Computed values

hexagonal antimony selenide (No. 169)
functional: r²SCAN
remark: doubtful: it includes the strain energy of another functional's geometry
formation energy: -0.17 eV/atom
experiment: Sb2Se3 (Pnma): formation enthalpy -128 kJ/mol, or -0.265 eV per atom (at 298.15 K, by direct synthesis calorimetry)

WNbCrN3 (R32)
functional: SevenNet-l3i5 (machine-learned potential)
elastic stiffness coefficient c44: 54.18 GPa
νH: 0.351
longitudinal sound speed in the polycrystalline material: 6.077 km s⁻¹
aggregate shear-wave velocity VS: 2.911 km s⁻¹
elastic Debye temperature θD: 452.2 K

aluminum nitride
functional: GGA-PBEsol
min. optical phonon freq. at Γ (imag. as negative): 235.5 1/cm
mean electronic dielectric constant ε∞: 4.563
experiment: electronic permittivity 4.6

Bi2Al4O9 (Pbam), -2.25% biaxial strain in the (001) plane, other dimensions held
functional: GGA-PBEsol
effective mass of electrons: 0.55 m_0

YMn8Zn3 (I41/amd)
functional: GGA-PBE
largest atomic spin magnetic moment: 0.640 Bohr magnetons

orthorhombic K4Bi3 (No. 63)
functional: PBE+D3(BJ)
remark: doubtful: it includes the strain energy of another functional's geometry
formation energy: -0.34 eV/atom

trigonal SnGe2SeTe2 (No. 156), +5.4% shear strain between [0001] and [1-100]
functional: GGA-PBE
E_strain: 5.880 meV/atom
shear stress: 1.197 GPa

MgI2O6 (P3), +1.6% biaxial strain in the (0001) plane
functional: PET-OMAD-S+D3(BJ) (machine-learned potential)
remark: doubtful: it relaxed to a cell whose proportions differ from the given one's by over 8%
atomic volume: 12.7 Å³ per atom